| Formula | Space group | System | expt. | Functional | Remark | Result |
|---|---|---|---|---|---|---|
| monoclinic Mg3Nb2O8 | C2/m, #12 | ε_[001] = -4.5%, uniaxial | - | HISS | - | calculated smallest direct gap 6.978 eV; energy relative to the unstrained structure 11.75 meV atom⁻¹; uniaxial stress (tension positive) -7.019 GPa |
| orthorhombic Ga3BP3Sb | Amm2, #38 | - | - | r²SCAN+D3(BJ) | - | hole effective mass (harmonic mean over directions) 0.217 m_e |
| PtAuAg2 | P4mm | - | - | r2SCAN | - | basal-plane resistivity due to electron-phonon scattering at 300 K 3.821 micro-ohm cm; phonon-limited resistivity along the c axis at 300 K 4.406 micro-ohm cm; λep 0.211; average distance an electron travels between collisions at 300 K 25.74 nm |
| GaAl3N2P2 | P3m1 | - | - | r2SCAN | without LO-TO splitting | highest phonon wavenumber at q = 0 (without LO–TO splitting) 717 cm^-1 |
| Sc2N | P63mc | - | - | PBEsol | - | density of electronic states g(E) within roughly 0.2 eV on either side of the Fermi level 0.815 states/eV per atom; G_VRH 55.24 GPa; Hill-averaged Young's modulus 140.9 GPa; elastic stiffness constant C11 238.7 GPa; elastic stiffness constant C12 69.91 GPa; elastic stiffness constant C13 36.08 GPa |
| tetragonal Ag2AlBS4 | I-4, #82 | - | - | r2SCAN | - | hole effective mass (harmonic mean over directions) 0.914 m_e |
| trigonal MgCdZnO3 | P-3m1, #164 | - | - | vdW-DF2 | - | heat of formation -1.91 eV atom⁻¹ |
| trigonal nickel(II) perrhenate | P-3m1, #164 | +2% biaxial strain parallel to (0001) | - | PBEsol+DMFT | - | maximum long-time d-shell magnetic moment in the paramagnetic phase 1.826 μB; max. instantaneous d moment 1.886 μB |
| InGa5P5Sb | P3m1 | - | - | r2SCAN | - | a 3.973 Å; c 19.74 Å; D_calc 4.554 g/cm3; average distance from each atom to its closest neighbor 2.400 Å; smallest first-neighbour distance of indium 2.493 Å; distance from In to its farthest first-shell neighbor 2.557 Å |
| fergusonite LaNbO4 | C2/c | +0.8% uniaxial strain along [001] | LaNbO4 (C2/c): highest zone-centre phonon = 803 cm⁻¹ (at room temperature, by Raman spectroscopy, on a polycrystal) | PBEsol | without LO-TO splitting | highest phonon wavenumber at q = 0 (without LO–TO splitting) 783 cm^-1 |
| 2H-niobium(IV) selenide | P63/mmc, #194 | +3% biaxial strain parallel to (0001) | unstrained NbSe2 (P63/mmc): volume = 21.44 Å³/atom (diffraction) | GFN1-xTB (tight binding) | - | atomic volume 18.7 Å³ per atom |
| rock-salt cadmium(II) sulfide | Fm-3m, #225 | - | CdS (wurtzite, P63mc): band gap = 2.5 eV | GLLB-SC | - | calculated smallest direct gap 2.424 eV |
| monoclinic In2SbGaAlAs5 | Cm, #8 | ε_[001] = +3%, uniaxial | - | B1WC | - | calculated bandgap 0.75 eV |
| RhCuTe4 | P2/m | - | - | HSE06 | - | heat of formation -0.35 eV atom⁻¹ |
| orthorhombic silver indium diselenide | Pmn21, #31 | - | - | MS0 | - | density of electronic states g(E) within roughly 0.4 eV on either side of the Fermi level 0.074 states/eV per atom |
| GaNbO4 | I41md | - | - | PBEsol | - | elastic stiffness constant C13 156.4 GPa; elastic stiffness constant C33 393.0 GPa; elastic stiffness constant C44 73.60 GPa; ν_VRH 0.322; polycrystalline longitudinal elastic wave velocity vl 7.523 km s⁻¹; transverse elastic wave velocity in the polycrystal 3.858 km s⁻¹ |
| tetragonal MgHgS2 | P-4m2, #115 | - | - | GLLB-SC | - | hole effective mass (harmonic mean over directions) 0.485 m_e |
| rhombohedral vanadium trioxide | - | - | - | MGGAC | - | magnetization M 0.80 μ_B/atom |
| orthorhombic TaNbN2 | Pmm2, #25 | - | - | r2SCAN | - | atomic volume 10.8 Å³ per atom |
| orthorhombic Sc2TiTe4 | Cmmm, #65 | lattice fixed to that of Sc2HfTe4 | - | HSE12 | - | calculated bandgap 0.00 eV |
| rhombohedral Au3AgZn4 | R-3m, #166 | applied [0001]–[11-20] shear of +1.12% | - | PET-OMat-S (machine-learned potential) | - | energy relative to the unstrained structure 0.109 meV atom⁻¹; stress in shear 0.186 GPa |
| Mg3NiO4 | Pm-3m | -1.5% uniaxial strain along [110] | - | r2SCAN | - | atomic volume 9.1 Å³ per atom |
| cubic ZrAuCuSn | F-43m, #216 | - | - | rMS-RPBEl | doubtful: it includes the strain energy of another functional's geometry | heat of formation -0.29 eV atom⁻¹ |
| B19 WIr | Pmma | -2.25% biaxial strain in the (010) plane | - | vdW-DF2 | without LO-TO splitting | highest phonon wavenumber at q = 0 (without LO–TO splitting) 185 cm^-1 |
| tetragonal CuIn3P2S2 | P-4m2, #115 | - | - | r²SCAN+SOC | - | atomic volume 23.4 Å³ per atom |
| K3In2Br5 | I4/mmm | +2.25% shear strain between [110] and [001] | - | HSE06 | without LO-TO splitting | highest phonon wavenumber at q = 0 (without LO–TO splitting) 133 cm^-1 |
| cubic Cs2KMoBr6 | Fm-3m, #225 | - | - | MACE-MPA-0 (machine-learned potential) | without LO-TO splitting | highest phonon wavenumber at q = 0 (without LO–TO splitting) 222 cm^-1 |
| cubic Rb2NaHgF6 | Fm-3m, #225 | - | - | PET-MAD-S 1.6 (machine-learned potential) | - | polycrystalline longitudinal elastic wave velocity vl 3.624 km s⁻¹; transverse elastic wave velocity in the polycrystal 1.894 km s⁻¹; θD from the mean sound velocity 245.9 K |
| BeCd2Zn2Te5 | Imm2 | - | - | PBEsol | without LO-TO splitting | highest phonon wavenumber at q = 0 (without LO–TO splitting) 437 cm^-1 |
| hexagonal Zr3Pt2RhZn3 | P-62m, #189 | - | - | HISS | - | density of electronic states g(E) within roughly 0.2 eV on either side of the Fermi level 0.467 states/eV per atom |
| tetragonal CuAgIn2S4 | I-4, #82 | - | - | LDA | - | heat of formation -0.54 eV atom⁻¹ |
| cubic HfZrMo2 | Fm-3m, #225 | - | - | r2SCAN | doubtful | λep 3.179; average distance an electron travels between collisions at 300 K 1.121 nm |